Computed values

Calculations on La4PdO8 [Cmmm] with DFT (r2SCAN) (remark: doubtful) yield a mean electron effective mass of 1.62 m_e.
With DFT-PBEsol, we obtain for BaAl2HfO6 [P4/mmm] a hole mass (harmonic mean over directions) of 1.997 m_e.
With HSE06+D3(BJ), we obtain for WMo2S2Se4 [Cm] a calculated band gap of 1.48 eV.
With OFR2, we obtain for Co5Fe [Cmmm] (constrained to the Cu5Fe lattice) a net magnetic moment of 1.90 μB/atom.
With TPSS, we obtain for HgIn4P4Se [R3m] (on the lattice of HgIn4P4S) a hole mass (harmonic mean over directions) of 0.148 m_e.
With HSE06@PBE, we obtain for a two-dimensional structure of ordered W0.5Mo0.5S1.5Te0.5 (strained +1.6% along both in-plane axes) (remark: doubtful) an electron affinity of 4.39 eV.
Calculations on W3MoS8 [Imm2] (-2% biaxial strain in the (010) plane) with DFT (LDA) yield a hole mass (harmonic mean over directions) of 0.787 m_e.
Calculations on Fe2PtCo2Ni2 [C2/m] with PBEsol+DMFT yield a largest lasting moment of a d shell in the paramagnet of 2.274 μB and a largest instantaneous moment of a d shell of 2.616 μB.
Calculations on KCrF6 [R-3] (parallel spins) with DFT (r2SCAN) yield a volume of 13.7 Å³/atom.
With DFT-PBEsol, we obtain for SrRu2O6 [P6_3/mcm] an elastic constant C44 of 29.96 GPa, a Poisson's ratio (Hill average) of 0.346, a longitudinal speed of sound in a polycrystal of 5.316 km/s, a transverse speed of sound in a polycrystal of 2.580 km/s and an elastic Debye temperature of 362.2 K.
Measurements on unstrained HfS2 (P-3m1) find a bulk modulus of 31.9 GPa. Calculations on HfS2 [P-3m1] (constrained to the HfSe2 lattice) with rev-vdW-DF2 yield a bulk modulus of 17 GPa.
With HSE12s, we obtain for AuGeSb [F-43m] (+3% uniaxial strain along [110]) a density of states within about 0.2 eV of the Fermi level of 0.204 states/eV per atom and a mean Fermi velocity of 8.471 10⁵ m/s.
With DFT (r2SCAN), we obtain for CuSnSb2 [I-42d] (+1.5% biaxial strain in the (001) plane, other dimensions held) a density of states within about 0.2 eV of the Fermi level of 0.522 states/eV per atom, an energy relative to the unstrained cell of 4.242 meV/atom and a mean in-plane stress, positive in tension of 1.573 GPa.
With DFT-PBEsol, we obtain for IrBiSe [P2_13] (-0.8% axial strain in the [111] direction) a hole mass (harmonic mean over directions) of 0.336 m_e, an energy relative to the unstrained cell of 0.705 meV/atom and a uniaxial stress, positive in tension of -1.316 GPa.
Calculations on Fe3Zn [R-3m] with optPBE-vdW yield a volume of 11.5 Å³/atom.
Calculations on Ti2ZrRuN4 [P-6m2] (constrained to the Ti2MoRuN4 lattice) with r2SCAN-L yield a density of states within about 0.2 eV of the Fermi level of 0.620 states/eV per atom.
Calculations on ordered Hf0.8Zr0.2S1.6Te0.4 [C2/m] (at p = 2 GPa) with SCAN+rVV10 yield a density of states within about 0.4 eV of the Fermi level of 0.172 states/eV per atom.
Calculations on Mn2CoZn [F-43m] with RPA@PBEsol (remark: not the ground state; doubtful: it includes the strain energy of another functional's geometry) yield a formation energy of 0.08 eV/atom.
Calculations on Cs2GeTe2 [Ibam] with hybrid DFT (HSE06) yield a formation energy of -0.74 eV/atom.
With BLYP, we obtain for AlGeSb [P-3m1] a formation energy of -0.16 eV/atom.
With DFT (r2SCAN), we obtain for MnCoS2 [P-4m2] a calculated band gap of 0.00 eV.
Calculations on C10H8I2N2Pt [C2/c] (at p = 4 GPa) with r2SCAN+D3(BJ) (remark: doubtful) yield a hole mass (harmonic mean over directions) of 2.128 m_e.
Calculations on Hf4TiAl3 [Fmmm] (under biaxial strain of +4.5% in the (001) plane) with DFT-PBEsol yield a density of states within about 0.2 eV of the Fermi level of 0.958 states/eV per atom, an energy relative to the unstrained cell of 38.05 meV/atom and a mean in-plane stress, positive in tension of 7.653 GPa.
With GAM, we obtain for HgAl2Po4 [I-4] a formation energy of 0.12 eV/atom.
With DFT-PBEsol, we obtain for InGa3Al3As7 [R3m] a mean electron effective mass of 0.04 m_e.
With MS0, we obtain for Pb2Hf7O16 [R-3] (shear strain of +5.4% between the [1-100] and [0001] directions) a calculated band gap of 3.59 eV.
Calculations on V3CrC4 [P4/mmm] with DFT (r2SCAN) yield a density of states within about 0.2 eV of the Fermi level of 0.612 states/eV per atom, a shear modulus (Hill average) of 214.4 GPa, a Young's modulus (Hill average) of 527.7 GPa, an elastic constant C11 of 606.0 GPa, an elastic constant C12 of 205.6 GPa and an elastic constant C13 of 164.2 GPa.
Calculations on ordered Ga0.4Al0.6P [Cm] (uniaxially strained by +1.5% along [100], zero transverse strain) with DFT-PBEsol yield an onset of strong absorption (10 per μm) of 2.888 eV, a reflectance at 589 nm of 31.89 %, a refractive index at 589 nm of 3.595, an extinction coefficient at 589 nm of 0.013, a refractive index at 193 nm of 1.181 and an extinction coefficient at 193 nm of 2.724.
Calculations on TiAl2 [I4_1/amd] (at p = 15 GPa) with DFT (r2SCAN) yield a density of states within about 0.4 eV of the Fermi level of 0.373 states/eV per atom.
With MS2, we obtain for Pb2AlBiO6 [I4/m] a calculated band gap of 0.84 eV.
Calculations on ordered Sn0.125Ge0.125Si0.75 [I-4] with DFT (LDA) yield a calculated band gap of 0.43 eV.
When unstrained AgSbS2 (miargyrite, monoclinic, Cc) is measured, the band gap is 1.72 eV (powder, diffuse reflectance spectroscopy). With hybrid DFT (HSE06), we obtain for AgSbS2 [Pnma] (under biaxial strain of +0.5% in the (010) plane) a calculated smallest direct gap of 1.979 eV, a hole mass (harmonic mean over directions) of 1.398 m_e, an energy relative to the unstrained cell of 0.175 meV/atom and a mean in-plane stress, positive in tension of 0.305 GPa.